Computed values

When Ta2Co7 (C2/m) is calculated with HSEsol, the average DOS within approximately ±0.2 eV of the Fermi level is 0.406 states/eV per atom, the degree of spin polarisation around E_F is -1.63 % and the largest local magnetic moment (spin contribution) is 1.979 μB. When orthorhombic PtPd3Ni2Si3 (No. 38) is calculated with DFT-LDA, the average DOS within approximately ±0.2 eV of the Fermi level is 0.244 states/eV per atom. When TaCoNiTi (F-43m) is calculated with GGA-PBEsol, the average DOS within approximately ±0.2 eV of the Fermi level is 1.234 states/eV per atom, the Fermi velocity averaged over the Fermi surface is 2.917 10⁵ m/s, the degree of spin polarisation around E_F is 9.29 %, the G_VRH is 11.95 GPa, the VRH Young's modulus is 35.17 GPa and the elastic stiffness constant C11 is 204.0 GPa. We ran vdW-DF2 on orthorhombic Ti3Sn (No. 59) (+2% uniaxial strain along [001], other dimensions held) and found that its average DOS within approximately ±0.2 eV of the Fermi level is 1.182 states/eV per atom. We ran r2SCAN meta-GGA on rock-salt indium monoselenide and found that its average DOS within approximately ±0.2 eV of the Fermi level is 0.489 states/eV per atom and its Fermi velocity averaged over the Fermi surface is 8.343 10⁵ m/s. We ran TASK on B20 chromium monogermanide and found that its average DOS within approximately ±0.2 eV of the Fermi level is 0.535 states/eV per atom, its degree of spin polarisation around E_F is -41.75 % and its largest local magnetic moment (spin contribution) is 2.202 μB. When rhombohedral ordered Sc2Cd0.5Zn0.5Cu (No. 166) (-1.5% biaxial strain in the (0001) plane) is calculated with r2SCAN meta-GGA, the average DOS within approximately ±0.2 eV of the Fermi level is 0.708 states/eV per atom, the energy relative to the unstrained structure is 4.822 meV/atom and the mean in-plane stress σ_∥ (positive = tensile) is -2.863 GPa. When Nb3CrAl2Si2 (P3m1) is calculated with PBEsol+SOC, the average DOS within approximately ±0.2 eV of the Fermi level is 0.639 states/eV per atom. When hexagonal Au2Ga (No. 194) is calculated with r2SCAN meta-GGA, the average DOS within approximately ±0.2 eV of the Fermi level is 0.302 states/eV per atom. When W2Co3PtNi2 (Pmm2) (+1.5% uniaxial strain along [001]) is calculated with GGA-PBEsol, the average DOS within approximately ±0.2 eV of the Fermi level is 0.785 states/eV per atom, the energy relative to the unstrained structure is 1.952 meV/atom and the uniaxial normal stress (compression negative) is 3.392 GPa. When hexagonal ZrRuSi (No. 189) (+1.5% uniaxial strain along [11-20]) is calculated with GGA-PBEsol, the average DOS within approximately ±0.2 eV of the Fermi level is 0.477 states/eV per atom, the energy relative to the unstrained structure is 2.806 meV/atom and the uniaxial normal stress (compression negative) is 3.903 GPa. We ran GGA-PBEsol on hexagonal Sc2Al (No. 194) (+1% biaxial strain in the (10-10) plane) and found that its average DOS within approximately ±0.2 eV of the Fermi level is 1.327 states/eV per atom, its energy relative to the unstrained structure is 1.788 meV/atom and its mean in-plane stress σ_∥ (positive = tensile) is 1.403 GPa. When Mo2W5 (R-3m) is calculated with GGA-PBEsol, the average DOS within approximately ±0.2 eV of the Fermi level is 0.512 states/eV per atom, the G_VRH is 145.9 GPa, the VRH Young's modulus is 378.2 GPa, the elastic stiffness constant C11 is 499.6 GPa, the elastic stiffness constant C12 is 210.0 GPa and the elastic stiffness constant C13 is 221.2 GPa. We ran HSE06 hybrid DFT on cubic yttrium monophosphide (No. 225) and found that its average DOS within approximately ±0.2 eV of the Fermi level is 0.054 states/eV per atom. When L11 PtCo is calculated with r2SCAN meta-GGA, the average DOS within approximately ±0.2 eV of the Fermi level is 0.896 states/eV per atom, the Fermi velocity averaged over the Fermi surface is 4.307 10⁵ m/s, the degree of spin polarisation around E_F is -63.18 % and the largest local magnetic moment (spin contribution) is 2.043 μB. As measured, PtCo (P4/mmm) has an ordered moment of 1.7 μB (for Co, on a powder). When cubic In2CaGe (No. 225) (on the lattice of Li2CaGe) is calculated with HSE06 hybrid DFT, the average DOS within approximately ±0.2 eV of the Fermi level is 0.353 states/eV per atom, the Fermi velocity averaged over the Fermi surface is 10.58 10⁵ m/s, the elastic stiffness constant C11 is 110.0 GPa, the elastic stiffness constant C12 is 180.2 GPa and the elastic stiffness constant C44 is 57.91 GPa.